Calculated properties

HfWN2 in P-6m2, #187 by GGA-PBE (remark: without LO-TO splitting) -> top optical phonon 597 cm⁻¹
ordered Ga0.5Al0.5N in P3m1, #156, +1% biaxial strain in the (0001) plane by GW (G₀W₀@PBE) -> calculated band gap 4.01 eV
ordered SrHf0.5Zr0.5O3 in Pmm2, #25, at 9 GPa by r²SCAN (remark: doubtful) -> mean electron mass 0.50 electron masses
SrCoCO2 in P4/mmm, #123 by CHGNet 0.3.0 (machine-learned potential) -> shear modulus (Hill average) 54.95 GPa, Young's modulus (Hill average) 146.5 GPa, elastic constant C11 220.1 GPa, elastic constant C12 86.51 GPa, elastic constant C13 73.27 GPa, elastic constant C33 473.0 GPa
ZrNbPt2 in Amm2, #38 by LDA (remark: doubtful: it includes the strain energy of another functional's geometry) -> energy of formation -0.77 eV per atom
wurtzite gallium antimonide, at 2 GPa by LDA -> volume 26.7 Å³ per atom
GdTi3F15 in R3m, #160 by PBE+U -> lattice constant a 12.44 Å, lattice constant c 5.753 Å
ordered Sc0.5Al0.5N in R3m, #160, +1.5% biaxial strain in the (10-10) plane by GGA-PBEsol -> lattice constant a 3.231 Å, lattice constant c 16.43 Å, density 3.309 g/cm³, mean distance to the nearest neighbour 1.958 Å, shortest distance from N to its first shell of neighbours 1.914 Å, longest distance from N to its first shell of neighbours 2.148 Å
LaNi4B4 in P4_2/n, #86 by GGA-PBE -> volume 11.0 Å³ per atom
cubic cadmium selenide in F-43m, #216, at 4 GPa by HSE -> calculated band gap 1.40 eV [observed: CdSe (zincblende, F-43m) at ambient pressure: band gap 1.67 eV]
ordered Hf0.5Zr0.5C in Fd-3m, #227 by GGA-PBEsol -> energy of formation -0.98 eV per atom
Cr in Im-3m by GGA-PBEsol -> density of states within about 0.2 eV of the Fermi level 0.688 states/eV per atom, mean Fermi velocity 5.404 10⁵ m/s, shear modulus (Hill average) 133.2 GPa, Young's modulus (Hill average) 345.6 GPa, elastic constant C11 540.6 GPa, elastic constant C12 156.9 GPa [observed: shear modulus 115.4 GPa, Young's modulus 279.1 GPa (isotropic), C11 339.8 GPa (bcc, 298 K), C12 70.2 GPa (bcc, 300 K)]
Cd3Se2Te in Cmc2_1, #36 by bond-order (force field) -> volume 29.6 Å³ per atom
Cs3NbAl2Ge3 in P-62m, #189 by GGA-PBE -> energy of formation 0.17 eV per atom
wurtzite aluminum antimonide by GGA-PBE -> volume 30.1 Å³ per atom [observed: AlSb (F-43m): volume 28.86 Å³/atom (diffraction)]
WReO6 in P4/mmm, #123 by GGA-PBEsol -> volume 13.6 Å³ per atom
cubic SrF2 in Fm-3m, +2% biaxial strain in the (110) plane, other dimensions held by GGA-PBEsol -> lowest optical phonon at the zone centre (negative if imaginary) 186.7 cm⁻¹, mean electronic relative permittivity 2.251, long-wavelength refractive index (mean over directions) 1.500 [observed: unstrained SrF2 (Fm-3m): refractive index 1.442 (at 589 nm, 298 K); unstrained SrF2 (fluorite, Fm-3m): electronic permittivity 2.07]
CaCu2O2 in I4_1/amd, #141 by GGA-PBE -> lattice constant a 5.338 Å, lattice constant c 9.504 Å, density 4.885 g/cm³, mean distance to the nearest neighbour 1.941 Å, shortest distance from Cu to its first shell of neighbours 1.859 Å, longest distance from Cu to its first shell of neighbours 1.859 Å
marcasite-type OsAs2 by GGA-PBEsol (remark: doubtful) -> mean electron mass 0.83 electron masses
TiSi2O6 in C222, #21 by HSE -> calculated smallest direct gap 6.232 eV
ordered Ga0.5Al0.5Bi in R3m, #160, on the lattice of GaAlSb2 by GGA-PBEsol -> calculated band gap 0.00 eV
ZrMoO4 in P2_1, #4, +1.5% uniaxial strain along [001] by PET-OMAD-S (machine-learned potential) -> energy relative to the unstrained cell 1.304 meV/atom, uniaxial stress, positive in tension 2.733 GPa
AgTiV2O6 in Cm, #8 by r²SCAN -> net moment 0.30 μB per atom
Co6BP in C2, #5 by GGA-PBE -> lattice constant a 12.04 Å, lattice constant b 4.269 Å, lattice constant c 8.370 Å, β of the conventional cell 131.9 °
ordered CaBr1.5Cl0.5 in Pm, #6, +2.4% uniaxial strain along [001] by GGA-PBEsol -> volume 30.9 Å³ per atom
LiCrS2 in P-3m1 by GGA-PBEsol (remark: not the ground state) -> density 3.358 g/cm³, mean distance to the nearest neighbour 2.434 Å, lattice constant a 3.454 Å, lattice constant c 5.889 Å, mean distance from the Li site to its 6 nearest neighbours 2.579 Å [observed: density 3.26 g/cm³ (ordered NiAs type, X-ray density, X-ray diffraction), a = 3.464, c = 6.037 Å]
wurtzite GaN in P63mc by GGA-PBEsol -> bulk modulus 188 GPa [observed: bulk modulus 188 GPa (hexagonal)]
sodium ferrite in C2/m, #12 by GGA-PBE -> largest spin moment on one atom 3.802 μB [observed: NaFeO2 (β, Pna21): ordered moment 4.2 μB (for Fe, 290 K)]
In3AlP4 in R3m, -2% biaxial strain in the (0001) plane by GFN1-xTB (tight binding) -> energy relative to the unstrained cell 8.155 meV/atom, mean in-plane stress, positive in tension -2.614 GPa
PtPdNi2Si4 in Pm, #6 by GGA-PBEsol -> density of states within about 0.2 eV of the Fermi level 0.285 states/eV per atom
copper gallium oxide in R3m, #160 by MACE-MPA-0 (machine-learned potential) -> volume 12.6 Å³ per atom [observed: CuGaO2 (R-3m): volume 11.32 Å³/atom (diffraction)]
β-tin silicon in I4_1/amd, #141, +2.4% uniaxial strain along [110] by GGA-PBEsol -> lowest optical phonon at the zone centre (negative if imaginary) 119.6 cm⁻¹